Calculated properties

F4Gd3S2 (#139) by PBEsol => a 3.869 angstrom, lattice constant c 19.34 angstrom, crystallographic density D_x 7.017 g/cc, mean distance to the closest neighbouring atom 2.506 angstrom
OSi2Ti3 (#12) by r2SCAN => crystallographic density D_x 4.325 g/cc, mean distance to the closest neighbouring atom 2.266 angstrom, a 5.940 angstrom, b lattice parameter 9.760 angstrom, lattice constant c 6.032 angstrom, conventional unit cell angle β 108.6 °
inverse perovskite Ca3OSn, uniaxially strained by +0.75% along [111] by r2SCAN-L (remark: doubtful: the gap is so narrow that the bands may be crossed or inverted) => theoretical E_g 0.14 eV
Hg3Se4Sn (#121), uniaxially strained by -1% along [100] by r2SCAN+rVV10 => theoretical E_g 0.28 eV
Pt2TiY (#123), with the lattice vectors of YHfPt2 by AM05 => D(E) averaged from about 0.2 eV below to about 0.2 eV above E_F 0.845 states/eV per atom, average v_F 3.626 10⁵ m/s
Ag2Mo2O8Pb (#166) by revTPSS => hole conductivity effective mass (directional harmonic mean) 0.822 m₀
caesium hexafluorotantalate (#148), with the lattice vectors of TlTaF6 by PBEsol => mean distance to the closest neighbouring atom 2.047 angstrom, avg. NN distance at the Cs site (6 neighbors) 2.983 angstrom
S2SeSnZn2 (#12) by AM05 => theoretical E_g 0.17 eV
Ge2NiPdSi2Zr4 (#8) by PET-OMat-S (machine-learned potential) => bulk modulus K 144 GPa
BiAs2InSe2Te4 (Pm), -1.5% biaxial strain in the (001) plane by r2SCAN+rVV10 => maximum first-shell Bi–neighbour separation r_max 3.166 angstrom, perpendicular strain ε_⊥ along the (001) normal 1.558 %
Co4HfIn4Pt4Zr3 (#215), up-up-down-down magnetic structure by HISS => D(E) averaged from about 0.4 eV below to about 0.4 eV above E_F 0.153 states/eV per atom, maximum site-projected spin moment 1.906 μ_B
As2O3 (R3m) by rev-vdW-DF2 (remark: doubtful: it relaxed to a cell whose proportions differ from the given one's by over 8%) => cell volume per atom 17.9 Å^3/atom [experiment: As2O3 (P21/c): volume 16.25 Å³/atom (100 K, diffraction)]
C4Hf4Zr (#87) by r2SCAN => a 7.390 angstrom, lattice constant c 4.611 angstrom, crystallographic density D_x 11.25 g/cc, mean distance to the closest neighbouring atom 2.230 angstrom
MgHg4S3Te2 (R3m) by PET-OMat-S (machine-learned potential) => E_f -0.25 eV per atom
GaMgPd4Zn2 (#65) by PBEsol (remark: doubtful: it relaxed to a cell whose proportions differ from the given one's by over 8%) => D(E) averaged from about 0.4 eV below to about 0.4 eV above E_F 0.302 states/eV per atom, energy relative to the ordered P4/mmm structure -0.328 meV/atom
Ni7Re (#187) by PBEsol => R(589 nm) 69.22 %, RI at 589 nm 3.350, absorption index k at 589 nm 4.962, RI at 193 nm 1.689, absorption index k at 193 nm 1.925